MACE-MPA-0 (machine-learned potential) predicts that MgSiP2 in R-3m has an E_form of -0.24 eV per atom.
MACE-MPA-0 (machine-learned potential) gives ZnCd₅S₃Se₃ in P3m1, No. 156 (remark: without LO-TO splitting) a maximum zone-center phonon frequency (no LO-TO splitting) of 285 1/cm.
GGA-PBE predicts that SnZrPb₂O₆ in R3m, No. 160 (-1.5% [0001] uniaxial strain) has a computed min. direct gap of 2.950 eV.
GGA-PBE predicts that MnNiC2O6 in R-3 has a magnetic moment per atom of 0.30 μ_B/atom.
r2SCAN meta-GGA gives Ga₃PSb₂ in Imm2, No. 44 (under biaxial strain of -3.6% in the (010) plane, other dimensions fixed) a lowest zone-center optical phonon frequency (negative if imaginary) of 50.02 1/cm.
r2SCAN meta-GGA predicts that Nb₂TaC₃ in C2/m, No. 12 (C2/m configuration, 44% heteroatomic pairs) has an E_form of -0.60 eV per atom.
r2SCAN meta-GGA predicts that KSnSb in P63mc has an E_form of -0.43 eV per atom.
HSE06@PBE gives AlGa₇N₈ in P3m1, No. 156 (under biaxial strain of +2% in the (0001) plane, other dimensions fixed) a computed bandgap of 3.09 eV.
GGA-PBE predicts that AuAg2Sn3 in Fmm2 has a volume per atom of 22.5 A^3/atom.
Experimentally, MoO2 (P42/mnm) has a volume of 11.02 Å³/atom (diffraction). GGA-PBE predicts that rutile MoO2 in P42/mnm (remark: doubtful: the cells may be in different spin or electronic states, so their differences needn't come from the stated change) has a volume per atom of 11.6 A^3/atom.
GGA-PBEsol predicts that SrCo2ZrO6 in P4/mmm (at 9 GPa) has a length of lattice vector a of 3.604 Å, a c of 7.427 Å, a crystallographic density Dx of 6.761 g/cm^3, a mean nearest-neighbour (NN) spacing of 1.962 Å, a shortest bond length from O to its first coordination sphere of 1.833 Å and a longest O bond length in the first coordination shell of 1.862 Å.
WC gives InAgCs₂Cl₆ double perovskite (at p = 1 GPa) a computed bandgap of 0.82 eV.
GGA-PBEsol predicts that In₂Sb₂PAs₃ in Pmm2, No. 25 (+1.12% [010]/[001] shear strain) (remark: doubtful) has an average DOS within approximately ±0.2 eV of the Fermi level of 0.278 states/eV per atom.
vdW-DF2 predicts that AlBN₂ in Pmm2, No. 25 has a hole effective mass (harmonic mean over directions) of 1.764 m_0.
GGA-PBEsol gives Al₂InScN₄ in P3m1, No. 156 (at p = 1.5 GPa) a volume per atom of 12.5 A^3/atom.
rVV10 predicts that Ru₃TaTi₂ in P4/mmm, No. 123 (remark: doubtful) has an average DOS within approximately ±0.2 eV of the Fermi level of 0.559 states/eV per atom.
Measurements on CuGaO2 (R-3m) find a volume of 11.32 Å³/atom (diffraction). r2SCAN+D3(BJ) predicts that 2H-CuGaO2 in P63/mmc has a volume per atom of 10.8 A^3/atom.
HSE06 hybrid DFT gives CoFeF₄ in Cmmm, No. 65 a highest spin magnetic moment among all atomic sites of 3.731 Bohr magnetons.
revPBE gives Al₃Ga₂BN₆ in P3m1, No. 156 a hole effective mass (harmonic mean over directions) of 0.780 m_0.
GGA-PBE predicts that LaCeH6 in R-3m has a magnetic moment per atom of 0.13 μ_B/atom.
GGA-PBE predicts that Al₂W in Fm3̄m, No. 225 has a volume per atom of 19.0 A^3/atom.
r2SCAN+SOC gives a sheet of In2TeSe (+2.25% biaxial strain in its plane) a lowest zone-center optical phonon frequency (negative if imaginary) of 35.17 1/cm.
GGA-PBEsol predicts that PbHfSr₂O₆ in Amm2, No. 38 (remark: doubtful: it includes the strain energy of another functional's geometry) has an E_form of -2.57 eV per atom.
As measured, Sc (P63/mmc) has a Poisson's ratio of 0.279 (polycrystal, 295 K). RPBE gives bcc Sc an elastic stiffness coefficient c44 of 32.34 GPa and an isotropic Poisson ratio (VRH) of 0.377.